Task: estimate the r²SCAN result for intermetallic CaZrCu₂ [P4/mmm, no. 123].
Answer: ΔHf -0.07 eV/atom

Task: estimate the r²SCAN result for intermetallic Ta₂Nb₅Ru [Pbam, no. 55].
Answer: ΔHf -0.15 eV/atom

Q: What does r²SCAN give for intermetallic ScPd₅Zn₂ [I4/mmm, no. 139]?
A: The ΔHf is -0.72 eV/atom.

Q: What does r²SCAN give for the barium platinum selenide Ba₆Pt₂Se [R3, no. 146]?
A: The ΔHf is -0.94 eV/atom.

Task: estimate the r²SCAN result for Ca₆Ga₂NF [Fm3̄m, no. 225].
Answer: ΔHf -1.14 eV/atom

Q: What does r²SCAN give for intermetallic Y₅MgAl₄ [P4/mmm, no. 123]?
A: The ΔHf is -0.38 eV/atom.

Task: estimate the r²SCAN result for HfMnPt2 [P4/mmm].
Answer: ΔHf -0.92 eV/atom

Q: What does r²SCAN give for the calcium nickel phosphide Ca₃Ni₂P₃ [Cmcm, no. 63]?
A: The ΔHf is -1.00 eV/atom.

Q: What does r²SCAN give for intermetallic La₅Ni₂Cu₅ [C2/m, no. 12]?
A: The ΔHf is -0.17 eV/atom.

Task: estimate the r²SCAN result for the yttrium scandium gold silicide YSc₂Au₄Si₄ [Immm, no. 71].
Answer: ΔHf -0.70 eV/atom

Task: estimate the r2SCAN+rVV10 result for C₆H₁₀N₃O₁₁P₂Tb [C2/c, no. 15].
Answer: ΔHf -1.06 eV/atom

Task: estimate the r2SCAN+U+rVV10 result for In2V3Cl8 [C2/m].
Answer: ΔHf -1.37 eV/atom

Task: estimate the r²SCAN result for the molybdenum iron aluminum boride Mo₂Fe₅AlB₂ [P4/mbm, no. 127].
Answer: ΔHf -0.12 eV/atom

Q: What does r²SCAN give for the copper tin tungsten sulfide Cu₆SnWS₈ [P4̄m2, no. 115]?
A: The ΔHf is -0.44 eV/atom.

Task: estimate the r²SCAN result for the nickel copper germanide Ni₃Cu₄Ge₂ [P6̄2m, no. 189].
Answer: ΔHf -0.05 eV/atom

Task: estimate the r²SCAN result for intermetallic Sr₃Au₃Sn₂ [Cmcm, no. 63].
Answer: ΔHf -0.73 eV/atom

Q: What does r²SCAN give for intermetallic FeIr₂ [C2/m, no. 12]?
A: The ΔHf is -0.09 eV/atom.

Q: What does r²SCAN give for intermetallic ThAu₂ [P6/mmm, no. 191]?
A: The ΔHf is -0.78 eV/atom.

Task: estimate the r2SCAN+rVV10 result for the potassium cerium uranium sulfide K₃CeU₂S₆ [C2/m, no. 12].
Answer: ΔHf -1.90 eV/atom

Measurements on Ti2Fe3Si (alloy, P63/mmc) find a formation enthalpy of -335.4 kJ/mol (isoperibolic calorimetry).
Task: estimate the r²SCAN result for the titanium iron silicide Ti₂Fe₃Si [P6₃/mmc, no. 194].
Answer: ΔHf -0.49 eV/atom

Q: What does r2SCAN+U give for chromium antimonate (CrSbO₄) [I4₁md, no. 109]?
A: The ΔHf is -2.00 eV/atom.

Q: What does r²SCAN give for intermetallic TiMo [Imma, no. 74]?
A: The ΔHf is -0.11 eV/atom.

In the lab, MnSO4 (orthorhombic, Cmcm) shows a formation enthalpy of -1065.2 kJ/mol, or -1.84 eV/atom.
Task: estimate the r2SCAN+U result for MnSO4 [C2/c].
Answer: ΔHf -1.76 eV/atom

Q: What does r²SCAN give for the palladium platinum sulfide PdPtS₂ [Pmna, no. 53]?
A: The ΔHf is -0.50 eV/atom.